| compound | space group | case | lab value | functional | result |
|---|---|---|---|---|---|
| Hf4Al2CF | P-3m1 | on the lattice of Hf4Al2CN | - | PBEsol | density of states N(E) averaged over approximately E_F ± 0.2 eV 0.376 states/eV per atom |
| PtTe | R-3m, rhombohedral | - | - | r²SCAN+rVV10 | density of states N(E) averaged over approximately E_F ± 0.2 eV 0.442 states/eV per atom; ⟨v_F⟩ 8.312 10⁵ m/s |
| Pt3Mn | Pm-3m, cubic | on the lattice of MnFe3 | unstrained Pt3Mn (Pm-3m): ordered moment 3.6 μB (for Mn, 77 K, neutron diffraction with magnetization) | OFR2 | density of states N(E) averaged over approximately E_F ± 0.2 eV 0.707 states/eV per atom; ⟨v_F⟩ 4.412 10⁵ m/s; spin polarization near the Fermi level 40.77 %; largest single-site spin moment (m_max) 3.511 Bohr magnetons |
| NbTiHf2N4 | P2/m, monoclinic | - | - | HSE06 | density of states N(E) averaged over approximately E_F ± 0.2 eV 0.316 states/eV per atom |
| B19 PtV | - | +3% uniaxial strain along [001] | - | LAK | density of states N(E) averaged over approximately E_F ± 0.2 eV 1.039 states/eV per atom; ⟨v_F⟩ 3.111 10⁵ m/s; elastic strain energy 11.94 meV per atom; axial stress under uniaxial loading (tensile positive) 8.802 GPa |
| RhPt2Pd | P4/mmm | - | - | HSE06 | density of states N(E) averaged over approximately E_F ± 0.2 eV 1.156 states/eV per atom; ⟨v_F⟩ 3.887 10⁵ m/s; Hill shear modulus 58.30 GPa; polycrystalline Young's modulus (Hill) 162.2 GPa; elastic stiffness coefficient c11 299.4 GPa; elastic stiffness coefficient c12 222.5 GPa |
| BaNi2P2 | I4/mmm | - | - | vdW-DF3-opt1 | density of states N(E) averaged over approximately E_F ± 0.2 eV 0.727 states/eV per atom |
| AlFeH6 | R-3, rhombohedral | - | - | PBEsol | density of states N(E) averaged over approximately E_F ± 0.2 eV 0.342 states/eV per atom; spin polarization near the Fermi level -100 %; Hill shear modulus 27.28 GPa; polycrystalline Young's modulus (Hill) 69.97 GPa; elastic stiffness coefficient c11 90.26 GPa; elastic stiffness coefficient c12 30.35 GPa |
| Fe2Co3Ge | P-3m1 | -3% uniaxial strain along [0001], other dimensions held | - | HSE06 | density of states N(E) averaged over approximately E_F ± 0.2 eV 0.110 states/eV per atom; spin polarization near the Fermi level 99.97 %; largest single-site spin moment (m_max) 3.308 Bohr magnetons; elastic strain energy 14.36 meV per atom; axial stress under uniaxial loading (tensile positive) -13.55 GPa |
| TaAu3 | P-6m2 | - | - | SCAN | density of states N(E) averaged over approximately E_F ± 0.2 eV 0.409 states/eV per atom; ⟨v_F⟩ 6.465 10⁵ m/s; total-energy difference E − E_P4/mmm 84.93 meV per atom |
| NiPd4Al5 | P4/mmm | - | - | PBEsol | density of states N(E) averaged over approximately E_F ± 0.2 eV 0.332 states/eV per atom; Hill shear modulus 57.43 GPa; polycrystalline Young's modulus (Hill) 155.0 GPa; elastic stiffness coefficient c11 206.4 GPa; elastic stiffness coefficient c12 150.9 GPa; elastic stiffness coefficient c13 155.1 GPa |
| In2AsN | P4/mmm, tetragonal | at 6 GPa | - | PBEsol | density of states N(E) averaged over approximately E_F ± 0.2 eV 0.406 states/eV per atom; ⟨v_F⟩ 5.626 10⁵ m/s |
| SrInGe | C2/m | - | - | r2SCAN | density of states N(E) averaged over approximately E_F ± 0.2 eV 0.186 states/eV per atom; directionally averaged bare plasma frequency 2.663 eV; direction-averaged resistivity scaling figure of merit (ρ_0λ) 50.20 10⁻¹⁶ Ω m² |
| In3CuCo | P3m1, trigonal | +3% biaxial strain in the (11-20) plane | - | v2-sregTM | density of states N(E) averaged over approximately E_F ± 0.2 eV 0.405 states/eV per atom |
| Mo2TiTe6 | R-3 | on the lattice of Hf2TiTe6 | - | r²SCAN+rVV10 | density of states N(E) averaged over approximately E_F ± 0.2 eV 0.472 states/eV per atom; spin polarization near the Fermi level 70.05 %; largest single-site spin moment (m_max) 2.083 Bohr magnetons |
| LaPt2Cu2 | P4/mmm | - | - | MS2 | density of states N(E) averaged over approximately E_F ± 0.2 eV 0.417 states/eV per atom |
| Pt4RuTa | F-43m, cubic | - | - | HSE06 | density of states N(E) averaged over approximately E_F ± 0.2 eV 0.422 states/eV per atom; spin polarization near the Fermi level -31.02 %; largest single-site spin moment (m_max) 2.034 Bohr magnetons |
| W2NbCN2 | Cm, monoclinic | - | - | optB86b-vdW | density of states N(E) averaged over approximately E_F ± 0.2 eV 0.312 states/eV per atom |
| L12 Rh3Ti | - | +3% uniaxial strain along [111] | - | BEEF-vdW | density of states N(E) averaged over approximately E_F ± 0.2 eV 1.002 states/eV per atom; ⟨v_F⟩ 3.797 10⁵ m/s; elastic strain energy 14.35 meV per atom; axial stress under uniaxial loading (tensile positive) 10.77 GPa |
| Ni5Co | P4/mmm, tetragonal | - | - | r²SCAN-L | density of states N(E) averaged over approximately E_F ± 0.2 eV 1.250 states/eV per atom; spin polarization near the Fermi level -75.43 %; largest single-site spin moment (m_max) 1.768 Bohr magnetons |
| Zn2Sb | P63/mmc, hexagonal | on the lattice of Au2Sb | - | LDA | density of states N(E) averaged over approximately E_F ± 0.2 eV 0.420 states/eV per atom |
| Ge7C | Cm | on the lattice of Si7C | - | rVV10 | density of states N(E) averaged over approximately E_F ± 0.2 eV 0.111 states/eV per atom |
| CuCoTi | Cmcm, orthorhombic | - | - | BEEF-vdW | density of states N(E) averaged over approximately E_F ± 0.2 eV 0.461 states/eV per atom |
| Ta3Ti | Immm, orthorhombic | at 8 GPa | - | rVV10 | density of states N(E) averaged over approximately E_F ± 0.2 eV 1.662 states/eV per atom; ⟨v_F⟩ 3.432 10⁵ m/s |
| CuRuCoTi | F-43m, cubic | - | - | PBEsol | density of states N(E) averaged over approximately E_F ± 0.2 eV 1.200 states/eV per atom; ⟨v_F⟩ 2.258 10⁵ m/s; spin polarization near the Fermi level -8.33 %; largest single-site spin moment (m_max) 0.741 Bohr magnetons |
| AgPt | P-3m1, trigonal | on the lattice of AuAg | - | r²SCAN+SOC | density of states N(E) averaged over approximately E_F ± 0.2 eV 0.696 states/eV per atom; ⟨v_F⟩ 4.673 10⁵ m/s |
| AgHfGe | P-6m2, hexagonal | - | - | PBEsol | density of states N(E) averaged over approximately E_F ± 0.2 eV 0.567 states/eV per atom; directionally averaged bare plasma frequency 3.050 eV; ħω_p,ab 2.722 eV; unscreened plasma frequency along c 3.616 eV; direction-averaged resistivity scaling figure of merit (ρ_0λ) 18.76 10⁻¹⁶ Ω m²; bulk resistivity × MFP, basal plane 25.15 10⁻¹⁶ Ω m² |
| AuCa4 | Pm-3m, cubic | - | - | WC | density of states N(E) averaged over approximately E_F ± 0.2 eV 1.054 states/eV per atom |
| BiCu2In | Pmmn, orthorhombic | - | - | N12 | density of states N(E) averaged over approximately E_F ± 0.2 eV 0.358 states/eV per atom |
| TaMo5Rh2 | P-4m2 | on the lattice of TaV5Rh2 | - | HSE03+SOC | density of states N(E) averaged over approximately E_F ± 0.2 eV 0.900 states/eV per atom |
| MoNbAs2 | P3m1, trigonal | - | - | HSE06 | density of states N(E) averaged over approximately E_F ± 0.2 eV 0.405 states/eV per atom |
| SnMgAu2Sr | I-4m2, tetragonal | - | - | LDA | density of states N(E) averaged over approximately E_F ± 0.2 eV 0.560 states/eV per atom |